| crystal | symmetry | case | functional | remark | result | experiment |
|---|---|---|---|---|---|---|
| Y6As2PS3 | P-1 | V_As⁰ center, 36-atom cell | DFT-LDA | - | N(E) within ~0.4 eV of EF 0.355 states/eV per atom | - |
| TaRh2Ga | P4/mmm | V_Ga⁰ center, 32-atom cell | r2SCAN meta-GGA | - | maximum host-atom displacement 0.096 Å | - |
| In3Ga3P2Sb4 | Cm | Pb_In center (site 1 of 3), 1 in 9 | r2SCAN meta-GGA | - | length of lattice vector a 14.47 Å; lattice constant b 4.358 Å; cell parameter along the c axis 12.30 Å; average distance from the dopant site to its 4 nearest neighbors 2.850 Å; change in cell volume per atom 1.070 % | - |
| Cu2Ge | P4/nmm | Ge_i⁰ center, 24-atom cell, Cu-rich | PET-OMAD-S (machine-learned potential) | doubtful: the cell, or its vacuum, may be too small for this result | E_form 0.92 eV | - |
| Ag2PO4 | I4/mmm | neutral H interstitial, 28-atom cell, from the pure elements | HSE06 hybrid DFT | doubtful: it includes the strain energy of another functional's geometry | E_form -2.56 eV | - |
| W2Mo2Si6GeC9 | Pm | close pair | r2SCAN meta-GGA | - | N(E) within ~0.4 eV of EF 0.351 states/eV per atom | - |
| CrSi2 (chromium disilicide) | Fddd | - | GGA-PBEsol | - | G_VRH 146.6 GPa; E_Hill 357.0 GPa; ν_VRH 0.217; longitudinal sound velocity vl (polycrystalline) 8.861 km s⁻¹; transverse elastic wave velocity in the polycrystal 5.325 km s⁻¹; Debye temperature from elastic constants 775.1 K | CrSi2 (P6222): shear modulus 147 GPa, Young's modulus 354.6 GPa (single crystal), Poisson's ratio 0.18, Debye temperature 793 K (single crystal, from elastic constants, from the single-crystal elastic constants of Nakamura) |
| Zr4V4RuNi3 | Amm2 | - | SOGGA | - | N(E) within ~0.4 eV of EF 1.140 states/eV per atom | - |
| K2HgTe2 | C2/m | (010) slab, 10.6 Å film | GGA-PBEsol | - | electron affinity (EA) 3.00 eV | - |
| Ni4GeSi | P4mm | - | r2SCAN meta-GGA | - | length of lattice vector a 3.445 Å; cell parameter along the c axis 5.903 Å | - |
| ScAgTe2 | P-421m | V_Te⁰ center, 32-atom cell | evGW0@r²SCAN | - | calculated width of the largest electronic gap close to EF 1.438 eV; calculated electronic gap between occupied and empty levels 1.438 eV | - |
| HfZrCN | P3m1 | - | HSEsol | - | calculated energy band gap 0.00 eV | - |
| Hf2IrAl3 | P63/mmc | (10-10) surface, 4.5 Å film | r2SCAN meta-GGA | - | work function Φ 3.79 eV | - |
| ordered TiSi0.75Ge0.25 | P2/m | V_Si⁰ center (site 3 of 3), 32-atom cell | r²SCAN+D3(BJ)-ATM | - | N(E) within ~0.4 eV of EF 0.601 states/eV per atom | - |
| HfS3 | P21/m | Mo substituting for Hf, 1 in 8 | rVV10 | - | substitution energy E_sub 3.55 eV | - |
| Pd2In3 | - | (100)-oriented slab, about 11 Å thick | vdW-DF3-opt1 | - | work function Φ 4.66 eV | - |
| LaYBi | I4/mmm | - | r2SCAN meta-GGA | - | length of lattice vector a 4.543 Å; cell parameter along the c axis 18.04 Å | - |
| CaLa4Te5 | I4/m | Te_i⁰ center, 30-atom cell | r2SCAN meta-GGA | - | maximum host-atom displacement 0.720 Å | - |
| MgCrO4 | C2/m | neutral O vacancy (site 2 of 5), 24-atom cell, from the pure elements | GGA-PBEsol | - | E_form 3.82 eV | - |
| Sc2Zn | I4/mmm | (100) slab, 8.1 Å film | r2SCAN meta-GGA | - | surface energy 1.45 J/m^2 | - |
| Bi2Se2Te | R3m | 2D form, 2 layers | rVV10 | doubtful | electron affinity (EA) 4.76 eV | - |
| CaAg2SnS4 | I-42m | S_Sn⁰ center, 32-atom cell, from the pure elements | r2SCAN meta-GGA | - | E_form 3.84 eV | - |
| AgGaTe2 (silver gallium telluride) | R3m | S_Te center (next to 1 Ag and 3 Ga), 1 in 14 | GGA-PBEsol | - | substitution energy E_sub -0.03 eV | - |
| Zr2PdPtIn4 | P4/mmm | - | r²SCAN+SOC | doubtful: it includes the strain energy of another functional's geometry | ΔH_mix relative to ZrPdIn2 (P4/mmm) and ZrPtIn2 (P4/mmm) -7.812 meV/atom | - |
| NiBiTe | Pmn21 | Cu_Ni center, 1 in 8 | r2SCAN meta-GGA | - | length of lattice vector a 4.019 Å; lattice constant b 5.430 Å; cell parameter along the c axis 6.488 Å; average distance from the dopant site to its 6 nearest neighbors 2.723 Å; change in cell volume per atom 1.091 % | - |
| MgAl2Se3S | Cm | - | HSE06 hybrid DFT | - | bulk modulus B0 41 GPa | - |
| TiMo3S5Se3 | P3m1 | P_Se center (site 3 of 3), 1 in 9 | r²SCAN+D3(BJ) | - | length of lattice vector a 3.257 Å; cell parameter along the c axis 24.73 Å; average distance from the dopant site to its 3 nearest neighbors 2.411 Å; change in cell volume per atom -0.883 % | - |
| Pd3S | Cmcm | Sb_Pd center (10-fold site), 4.17% Sb | HISS | - | N(E) within ~0.4 eV of EF 0.286 states/eV per atom | - |
| AuAgIn | - | (001)-oriented slab, about 9 Å thick | HSEsol | - | work function Φ 4.57 eV | - |
| TiRhCuAl | F-43m | Si_Al center, 1 in 8 | r2SCAN meta-GGA | - | length of lattice vector a 6.036 Å; average distance from the dopant site to its 8 nearest neighbors 2.584 Å; change in cell volume per atom -0.521 % | - |
| CaSn2Te3 | P-3m1 | - | r²SCAN+rVV10 | - | conduction-band effective mass 0.19 m_0 | - |
| Ga8P3As5 | R3m | neutral As vacancy (site 1 of 5), 48-atom cell | GGA-PBEsol | doubtful | M_tot per cell 0.500 μ_B; maximum atom-resolved spin moment 0.051 μ_B | - |